{"compound": "monoclinic MoO5Pb2", "space_group": "No. 12", "system": "+2% axial strain in the [100] direction", "method": "PBEsol", "length of lattice vector a [Å]": 14.41, "b lattice parameter [Å]": 5.735, "cell length c [Å]": 7.309, "theoretical density [g/cm^3]": 7.093, "average nearest-neighbor distance [Å]": 1.970, "shortest bond length from O to its first coordination sphere [Å]": 1.765, "experiment": "MoO5Pb2 (C2/m): a = 14.222, b = 5.785, c = 7.326 Å (single crystal, single-crystal X-ray diffraction, on the paper's own axes); unstrained MoO5Pb2 (C2/m): density = 7.1 g/cm³ (single crystal)"}
{"compound": "cubic BiPb2S6Sc", "space_group": "No. 225", "system": "in the unit cell of ScPb2TaS6", "method": "PBEsol", "electronic density of states near the Fermi level (within about 0.2 eV) [states/eV per atom]": 0.450}